hybrid DFT (HSE06) run on Se1 Te2 Zr3 [R32] finished: computed electronic band gap = 0.00 eV
r²SCAN+D3(BJ) run on S2 Se2 Te2 Zr3 [P1], P1 ordering, 67% unlike pairs finished: computed electronic band gap = 0.33 eV
rVV10 run on VMnSe5 [P21/m] finished: density of states within about 0.4 eV of the Fermi energy = 0.539 states/eV per atom, degree of spin polarisation around E_F = 36.26 %, highest spin moment of any atom = 3.065 μ_B
EAM (force field) run on Ta1 Ti1 W4 [C2/m], uniaxial [010] strain of -0.8% finished: E_strain = 0.905 meV per atom, uniaxial stress (+ tensile, − compressive) = -2.213 GPa
hybrid DFT (HSE06) run on Rb2Cd2PAs [P3m1] finished: computed minimum direct energy gap = 0.330 eV
DFT (r2SCAN) run on AlB2-type YSi₂, uniaxial [0001] strain of +2% finished: lattice parameter a = 4.063 Å, c lattice constant = 4.061 Å, calculated density = 4.149 g/cc, mean nearest-neighbour distance = 2.598 Å, shortest Y–neighbor distance in the first coordination shell = 3.103 Å, d_max from Y to its first coordination shell = 3.103 Å; vs experiment: unstrained YSi2 (AlB2 type, P6/mmm): a = 3.85, c = 4.14 Å; unstrained YSi2 (hexagonal, P6/mmm): density = 4.265 g/cm³ (X-ray)
HSE06+D3 run on Sc1 Si1 Te3 [R-3] finished: computed electronic band gap = 1.31 eV
DFT (PBEsol) run on ordered SnPbSe₀.₅Te₁.₅ [C2/m] finished: calculated density = 7.475 g/cc, mean nearest-neighbour distance = 3.077 Å, lattice parameter a = 14.72 Å, b-axis length = 4.444 Å, c lattice constant = 7.678 Å, lattice angle β of the conventional cell = 99.97 °
vdW-DF3-opt2 run on SrRhHgGa2 [P4/mmm] finished: volume per atom = 23.8 Å^3/atom
DFT-LDA run on FeCoPtNi [Pmmm], +1% biaxial strain in the (001) plane finished: density of states within about 0.2 eV of the Fermi energy = 0.831 states/eV per atom, degree of spin polarisation around E_F = -37.62 %, highest spin moment of any atom = 2.753 μ_B
DFT (PBEsol) run on Fe1 Ta3 [Pm-3n] finished: ν_VRH = 0.313, polycrystalline longitudinal elastic wave velocity v_l = 4.822 km/s, polycrystalline transverse sound velocity = 2.514 km/s, Debye temperature derived from elastic moduli = 333.4 K
DFT (PBEsol) run on Cd5 Hg1 S5 Te1 [P3m1] finished: E_form = -0.48 eV/atom
DFT (r2SCAN) run on Fe3CoNi4 [P4/mmm] finished: computed electronic band gap = 0.00 eV
hybrid DFT (HSE06) run on Ag2 Au6 Mn1 [C2/m], (100) in-plane biaxial strain of -2.4% finished: computed electronic band gap = 0.00 eV
DFT (r2SCAN) run on Cu1 Mg1 S1 Te1 [P4/mmm], at a pressure of 1.5 GPa finished: relative change in volume ΔV/V_0 = -2.066 %
hybrid DFT (HSE06) run on HfTi7O16 [P1], +2% uniaxial strain along [001], other dimensions held finished: computed electronic band gap = 3.94 eV
PBEsol+SOC run on Sc4TiCd5 [P4/mmm] finished: magnetic moment = 0.12 μ_B/atom
hybrid DFT (HSE06) run on Bi1 O4 Ta1 [P2/c], same cell size and shape as InTaO₄ finished: computed minimum direct energy gap = 3.553 eV; vs experiment: unstrained Bi1 O4 Ta1 (P-1): band gap = 2.77 eV (powder, UV-visible diffuse reflectance)
DFT-LDA run on Al3 As2 P1 [I-4m2] (remark: doubtful) finished: CBM effective mass = 0.34 m_0
PET-OMat-S+D3(BJ) (machine-learned potential) run on Be4ZnTe5 [I-4m2] finished: bulk modulus B_0 = 58 GPa
MACE-MPA-0 (machine-learned potential) run on Mg1 Pd1 Pt4 Sb1 [P4/mmm] (remark: without LO-TO splitting) finished: highest optical phonon frequency at Γ = 252 cm-1
DFT (PBEsol) run on Al2 Mn1 Pb1 [P6₃/mmc] (remark: doubtful) finished: highest spin moment of any atom = 0.210 μ_B
DFT (r2SCAN) run on O8 P1 Sc2 V1 [I-4m2], at a pressure of 1.5 GPa finished: hole effective mass m_h* harmonically averaged over directions = 5.184 m_0
PET-OMat-S (machine-learned potential) run on Ge2 Pd3 Pt1 [P-6m2] finished: E_form = -0.41 eV/atom